CoNi$_2$Si$_6$ [P$\bar{3}$m1] was studied in LDA (remark: doubtful: it includes the strain energy of another functional's geometry), where its formation enthalpy equals -0.5 eV per atom.
Within r2SCAN, AgTlTe [Pnma] (remark: doubtful: it includes the strain energy of another functional's geometry) is found to have a formation enthalpy of -0.3 eV per atom. Measurements on it find a formation enthalpy of -62.8 kJ/mol (298 K, EMF).
Sn$_3$PbC$_2$Ge$_2$ [R3m] was studied in PET-MAD-S 1.6 (machine-learned potential), where its formation enthalpy equals 0.7 eV per atom.
CaMnSi [P4/nmm] was studied in PBE+D2 (remark: doubtful: it includes the strain energy of another functional's geometry), where its formation enthalpy equals -0.4 eV per atom.
Within LDA, WCr$_2$Si$_6$ [C222] (remark: doubtful: it includes the strain energy of another functional's geometry) is found to have a formation enthalpy of -0.4 eV per atom.
Within PBE, Mo$_2$WFe$_3$Ge$_2$ [Pmm2] is found to have a formation enthalpy of 0.1 eV per atom.
Within MACE-MPA-0 (machine-learned potential), YSc$_3$B$_8$ [P6/mmm] is found to have a formation enthalpy of -0.8 eV per atom.
Within optB86b-vdW, a sheet of alpha-SnO [P4/nmm] (1 layer) (remark: doubtful: it includes the strain energy of another functional's geometry) is found to have a formation enthalpy of -1.4 eV per atom.
Within MACE-MPA-0 (machine-learned potential), ordered Ga$_{0.5}$Al$_{0.125}$In$_{0.375}$P [Pm] is found to have a formation enthalpy of -0.4 eV per atom.
Within PET-OMat-S (machine-learned potential), ordered Sc$_{0.75}$Ga$_{0.25}$N [I4/mmm] is found to have a formation enthalpy of -1.4 eV per atom.
corundum-type In$_2$O$_3$ [R$\bar{3}$c] was studied in SevenNet-l3i5+D3(BJ) (machine-learned potential), where its formation enthalpy equals -1.6 eV per atom. Measurements on it find a formation enthalpy of -925.92 kJ/mol (α, 298 K).
ZrTaNb$_4$N$_6$ [Cm] was studied in PET-MAD-S 1.6 (machine-learned potential), where its formation enthalpy equals -1.4 eV per atom.
Within PBE+D3(BJ), a two-dimensional crystal of Sc$_2$SeTe$_2$ [R$\bar{3}$m] (1 layer) is found to have a formation enthalpy of -1.3 eV per atom.
Within MACE-MPA-0 (machine-learned potential), MgCd$_4$ZnSe$_5$S [Pm] is found to have a formation enthalpy of -0.7 eV per atom.
TiBrCl [P4/nmm] was studied in SevenNet-l3i5 (machine-learned potential), where its formation enthalpy equals -0.9 eV per atom.
Within PBE, ordered Al$_{0.5}$Ga$_{1.5}$O$_3$ [Cm] (remark: doubtful: it includes the strain energy of another functional's geometry) is found to have a formation enthalpy of -2.0 eV per atom.